DFT results

## GeSi6C (space group R3m), [1-100] axis strained uniaxially by +0.8%
PBEsol results
remark: without LO-TO splitting
highest-frequency Γ mode without LO–TO splitting: 734 cm^-1

## NaGeSb (space group P63mc), under biaxial strain of +1% in the (0001) plane
r²SCAN results
remark: without LO-TO splitting
highest-frequency Γ mode without LO–TO splitting: 223 cm^-1

## RuSrCs2O6 (space group Fm-3m)
r²SCAN results
remark: without LO-TO splitting
highest-frequency Γ mode without LO–TO splitting: 760 cm^-1

## B2S3 (space group Cmc21), +0.5% uniaxial strain along [100]
PBEsol results
remark: without LO-TO splitting
highest-frequency Γ mode without LO–TO splitting: 713 cm^-1

## Ag2InBS4 (space group I-4), +3% biaxial strain in the (001) plane
PBEsol results
remark: without LO-TO splitting
highest-frequency Γ mode without LO–TO splitting: 600 cm^-1

## CsInS2 (space group R-3m)
PBEsol results
remark: without LO-TO splitting
highest-frequency Γ mode without LO–TO splitting: 277 cm^-1

## AlGaS2Se (space group Cm), under biaxial strain of -0.5% in the (100) plane
SG4 results
remark: without LO-TO splitting
highest-frequency Γ mode without LO–TO splitting: 490 cm^-1

## Ga8P7As (space group R3m)
PBEsol results
remark: without LO-TO splitting
highest-frequency Γ mode without LO–TO splitting: 384 cm^-1

## WY6O12 (space group R-3), [0001] axis strained uniaxially by +2.4%
PBEsol results
remark: without LO-TO splitting
highest-frequency Γ mode without LO–TO splitting: 767 cm^-1

## VNb2TaN4 (space group Pmm2)
PBEsol results
remark: without LO-TO splitting
highest-frequency Γ mode without LO–TO splitting: 622 cm^-1

## Pd3ScMg2 (space group P4/mmm)
PET-OMAD-S (machine-learned potential) results
remark: without LO-TO splitting
highest-frequency Γ mode without LO–TO splitting: 299 cm^-1

## CuFeN (space group P4/nmm), at 8 GPa
HSE06 results
remark: without LO-TO splitting
highest-frequency Γ mode without LO–TO splitting: 575 cm^-1

## ZnCdSn2P2As2 (space group C2), +3% uniaxial strain along [001], other dimensions held
r²SCAN results
remark: without LO-TO splitting
highest-frequency Γ mode without LO–TO splitting: 316 cm^-1

## CuO (space group P42/mmc)
vdW-DF results
remark: without LO-TO splitting
highest-frequency Γ mode without LO–TO splitting: 499 cm^-1
lab value: CuO (monoclinic (tenorite), C2/c): highest zone-centre phonon = 625 cm⁻¹ (powder, 300 K, Raman spectroscopy)

## LaHS2 (space group P21/m), [100] axis strained uniaxially by -3%
HSE06 results
remark: without LO-TO splitting
highest-frequency Γ mode without LO–TO splitting: 2707 cm^-1

## HfIrSi2 (space group Pmn21)
PET-OMat-S (machine-learned potential) results
remark: without LO-TO splitting
highest-frequency Γ mode without LO–TO splitting: 371 cm^-1

## Si3CGe2 (space group I-4m2), -3.6% strain along the [110] axis, no transverse cell relaxation
PBEsol results
remark: without LO-TO splitting
highest-frequency Γ mode without LO–TO splitting: 593 cm^-1

## AlB2-type ZrB2, shear strain of +2.25% between the [11-20] and [1-100] directions
SOGGA results
remark: without LO-TO splitting
highest-frequency Γ mode without LO–TO splitting: 826 cm^-1

## Mo4Ru2Nb3 (space group P-3m1)
PBEsol results
remark: without LO-TO splitting
highest-frequency Γ mode without LO–TO splitting: 242 cm^-1

## Bi2BaO4 (space group C2/m), under biaxial strain of +1.2% in the (100) plane
HSE06+D3(BJ) results
remark: without LO-TO splitting
highest-frequency Γ mode without LO–TO splitting: 689 cm^-1

## Ba4PI4Br (space group C2/m)
r²SCAN results
remark: without LO-TO splitting
highest-frequency Γ mode without LO–TO splitting: 197 cm^-1

## GaIn2NAs2 (space group P3m1)
SevenNet-l3i5 (machine-learned potential) results
remark: without LO-TO splitting
highest-frequency Γ mode without LO–TO splitting: 452 cm^-1

## SnInCuBa (space group R3m)
PET-OMat-S (machine-learned potential) results
remark: without LO-TO splitting
highest-frequency Γ mode without LO–TO splitting: 148 cm^-1

## LiN3 (space group I4/mcm)
PBEsol results
remark: without LO-TO splitting
highest-frequency Γ mode without LO–TO splitting: 2125 cm^-1
lab value: LiN3 (C2/m): highest zone-centre phonon = 2092 cm⁻¹ (infrared-active asymmetric azide stretch)